compound & space group & system & method & remark & result & measured \\
\hline
Mn-Pd-Cu-Ni compound MnPd4Cu3Ni & Fmm2 & at a pressure of 2 GPa & DFT (PBEsol) & - & average volume per atom 12.8 Å³ per atom & - \\
Ba2CuNi3P8 (barium copper nickel phosphide) & P-4m2 & -3.6% strain applied along the [110] axis & PET-MAD-S 1.6 (machine-learned potential) & - & elastic strain energy 9.201 meV atom⁻¹; uniaxial stress (tension positive) -4.474 GPa & - \\
Ta3ReS6Se2 & Imm2 & biaxial ε∥ = -3%, (010) plane & r2SCAN+D3(BJ) & - & longest Ta–X distance (X = first-shell neighbor) 2.558 Å; strain perpendicular to the (010) plane 1.594 % & - \\
Ti-Al-Co compound Ti2Al3Co3 & R-3m & - & EAM (force field) & - & average volume per atom 14.7 Å³ per atom & - \\
NaICl2 & P63/mmc & - & r2SCAN meta-GGA & - & enthalpy of formation -1.18 eV/atom & - \\
Mn-Au-Li compound MnAuLi & I4mm & up-up-down magnetic order & DFT (PBEsol) & - & net spin moment 0.42 μB/atom & - \\
Li2MgCdSb2 & P-4m2 & on the lattice of Li2MgCdBi2 & r2SCAN meta-GGA & - & theoretical band gap Eg 1.11 eV & - \\
VW5Sn2 & P-4m2 & - & r2SCAN meta-GGA & - & average volume per atom 16.4 Å³ per atom & - \\
InGa5Te3Se3 & Cm & biaxial ε∥ = -0.5%, (001) plane & rev-vdW-DF2 & - & electron effective mass m* 0.14 m_e & - \\
ZrIrGa5 & P4/mmm & +2% biaxial strain in the (001) plane & r2SCAN meta-GGA & - & N(E) within ~0.2 eV of EF 0.379 states/eV per atom; ⟨σ∥⟩ (tension positive) 3.477 GPa & - \\
C2H4P4 & Cc & at 1.5 GPa & rVV10 & - & softest optical mode frequency at q = 0 (negative if unstable) 20.22 cm^-1 & - \\
Mg2CdCo4O7 & R3m & - & SOGGA & - & N(E) within ~0.4 eV of EF 0.744 states/eV per atom; spin polarization ratio near the Fermi energy -72.98 %; maximum local spin moment 2.541 μ_B & - \\
CdMg2ZnS4 (cadmium magnesium zinc sulfide) & P3m1 & ordered P3m1 structure with 20% unlike-atom pairs & SevenNet-l3i5 (machine-learned potential) & - & average volume per atom 23.1 Å³ per atom & - \\
MgTa2O6 & P42/mnm & -1.5% uniaxial strain along [110] & HSE06+BSE & - & ground-state direct-exciton binding energy 0.457 eV; index of refraction n at a wavelength of 589 nm accounting for electron-hole attraction 2.321 & unstrained MgTa2O6 (P42/mnm): refractive index = 2.18 (along c, direct focusing in a polarizing microscope) \\
MgCu2SiSSe3 & Cm & ordered Cm structure with 67% unlike-atom pairs & HSE06 hybrid DFT & - & average volume per atom 21.4 Å³ per atom & - \\
Sr-Pd-In compound SrPd2In & Pmma & - & r2SCAN meta-GGA & - & unit-cell parameter a 5.659 Å; unit cell dimension b 4.468 Å; lattice constant c 7.220 Å; density ρ 7.554 g/cm³; avg. NN distance rNN 2.802 Å; distance from palladium to the closest atom in its first coordination shell 2.682 Å & - \\
Si3Mo2C2N3 & R3m & at a pressure of 16 GPa & r2SCAN meta-GGA & - & average volume per atom 8.4 Å³ per atom & - \\
hexagonal Gd2O3 & P-3m1 & +1.5% biaxial strain in the (10-10) plane & HSE06+BSE & doubtful & ground-state direct-exciton binding energy 0.764 eV & - \\
LiAgC2 (lithium silver carbide) & P-6m2 & biaxial ε∥ = -3%, (0001) plane & HSE12 & - & electron effective mass m* 0.33 m_e & - \\
P4Se2S3 & C2/c & - & HSEsol & - & theoretical band gap Eg 1.19 eV & - \\
CoNi3SiGe & P3m1 & - & MACE-MPA-0 (machine-learned potential) & - & C44 46.79 GPa; ν_VRH 0.389; longitudinal wave velocity of the polycrystalline aggregate 5.481 km s⁻¹; speed of sound (shear waves, polycrystal) 2.332 km s⁻¹; θD from elastic constants 350.1 K & - \\
wurtz-stannite Ag2HgGeS4 & - & - & r2SCAN meta-GGA & - & electron effective mass m* 0.12 m_e & - \\
Hf-Zr-Fe-Bi compound Hf3Zr3FeBi2 & P-62m & - & DFT-LDA & - & average volume per atom 20.7 Å³ per atom & - \\
Pb2LiCuS2F2 & P-4m2 & biaxial ε∥ = -3.6%, (001) plane & CHGNet 0.3.0+D3(BJ) (machine-learned potential) & - & average volume per atom 16.4 Å³ per atom & - \\
TaP2 (tantalum phosphide) & P6/mmm & - & vdW-DF-C09 & - & N(E) within ~0.2 eV of EF 0.640 states/eV per atom; ⟨vF⟩ 6.980 10⁵ m/s & - \\
chalcopyrite-type ZnSiP2 & - & under biaxial strain of +1.6% in the (001) plane, other dimensions fixed & r2SCAN50 & - & theoretical band gap Eg 4.05 eV & unstrained ZnSiP2 (chalcopyrite, I-42d): band gap = 2.07 eV \\
Ti-Co-Ni-Cu compound TiCoNiCu & Pmmm & - & EAM (force field) & doubtful: it relaxed to a cell whose proportions differ from the given one's by over 8% & Voigt–Reuss–Hill shear modulus 45.35 GPa; Hill Young's modulus EH 121.1 GPa; ν_VRH 0.335; longitudinal wave velocity of the polycrystalline aggregate 4.931 km s⁻¹; speed of sound (shear waves, polycrystal) 2.454 km s⁻¹; θD from elastic constants 352.1 K & - \\
BaSrFe4O8 & P-31m & - & DFT (PBEsol) & not the ground state & theoretical band gap Eg 0.00 eV & - \\
Ag2CdSiS2Se2 & C2 & +0.8% biaxial strain in the (001) plane & PET-MAD-S 1.6 (machine-learned potential) & - & average volume per atom 24.0 Å³ per atom & - \\
C6HF5O & Cc & under uniaxial strain of -3% in the [100] direction, other dimensions fixed & HSE06+D3(BJ) & - & theoretical Eg (direct) 4.354 eV; elastic strain energy 0.598 meV atom⁻¹; uniaxial stress (tension positive) -0.620 GPa & - \\
CN & Pnnm & - & HSE12s & doubtful: the k-points may have missed a band edge, or a crossing of bands & electron effective mass m* 1.00 m_e & - \\
BeZn3TeS3 & Imm2 & ordered Cm structure with 42% unlike-atom pairs & mBEEF & doubtful: it includes the strain energy of another functional's geometry & enthalpy of formation -0.76 eV/atom & - \\